DFT results

crystal; space group; system; functional; remark; formation energy from the elements [eV/atom]; measured
HfW2TiO8; Pmmm; -; MS2; doubtful: it includes the strain energy of another functional's geometry; -2.53; -
SnSi₂Ge₃; I4̄m2; -; RPBE; doubtful: it includes the strain energy of another functional's geometry; 0.11; -
Al₃BN₄; P4̄3m; -; r2SCAN; -; -1.31; -
AlScB₂N₄; Pm; -; PBE; doubtful: it includes the strain energy of another functional's geometry; -0.94; -
Ag₂La; Imma; -; SevenNet-0 (machine-learned potential); -; -0.32; -
ordered SnSe₀.₅Te₀.₅; P2₁/m; -; r2SCAN+rVV10; -; -0.36; -
BiLaSr; I4/mmm; -; PET-OMat-S (machine-learned potential); -; -0.74; -
ilmenite-type ZnGeO₃; R3̄; -; vdW-DF; doubtful: it includes the strain energy of another functional's geometry; -1.57; -
Tl₃AsSe₃; R3m; -; MACE-MPA-0 (machine-learned potential); -; -0.33; -
phenacite-type Ge₃N₄; -; -; PBE; doubtful: it includes the strain energy of another functional's geometry; -0.03; Ge3N4 (phase not stated): formation enthalpy = -15.7 kcal/mol (298 K)
In7As2Sb5; R3m; -; PET-OMat-S (machine-learned potential); -; -0.13; -
ZnAuTi₄; C2/m; -; PBEsol; -; -0.28; -
Sn₂NBr; Pmn2₁; 2D slab, 1-layer slab; PET-MAD-S 1.6+D3(BJ) (machine-learned potential); -; -0.17; -
Ti₂Li₄SiGeO₁₀; P4̄m2; -; PBEsol; -; -2.62; -
RhAsI; P3m1; 2D slab, 1-layer slab; PBE+D3(BJ); -; -0.09; -
3R-TaS₂; R3m; 2D slab, 1-layer slab; PET-OMAD-S (machine-learned potential); doubtful: it includes the strain energy of another functional's geometry; -1.11; -
Bi₃SbTeSe₅; -; 2D slab; SevenNet-l3i5 (machine-learned potential); -; -0.32; -
InCuSSe; P3m1; -; PBEsol; -; -0.39; -
ordered Ta₀.₂Nb₀.₈N; Amm2; -; PET-OMat-S (machine-learned potential); -; -1.16; -
BiAsSeTe₂; -; 2D slab; PBEsol; -; -0.11; -
SrAs; P6̄2m; -; PET-OMat-S (machine-learned potential); -; -1.06; -
Ni₃PdIr₂Si₃; Amm2; -; PET-OMat-S (machine-learned potential); -; -0.56; -
scacchite (MnCl2); R-3m; -; rev-vdW-DF2; not the ground state; -1.17; formation enthalpy = -481.3 kJ/mol, or -1.663 eV/atom (scacchite, 298.15 K)
wurtzite-derived β-GaCuO₂; -; -; MACE-MPA-0 (machine-learned potential); -; -1.32; -
tetragonal FeTe; -; 2D slab, 1-layer slab; PBE+D3(BJ); -; 0.05; -
D022-Ga₃Ti; -; -; PBEsol; -; -0.44; -
NaCl-type NaBr; -; -; PBEsol; -; -1.68; formation enthalpy = -361 kJ/mol (compiled standard enthalpy)
InGa3Se3S; P3m1; -; PBE+D3(BJ); -; -0.55; -
ZnCdMgTe₃; P6₃mc; -; MACE-MPA-0+D3(BJ) (machine-learned potential); -; -0.50; -
AgCu2AuSn2; I4mm; -; PET-MAD-S 1.6 (machine-learned potential); -; 0.03; -
Ta3VO8; C222; -; PBEsol; doubtful; -2.65; -
SnGeSeS; Amm2; -; PBE; doubtful: it includes the strain energy of another functional's geometry; -0.31; -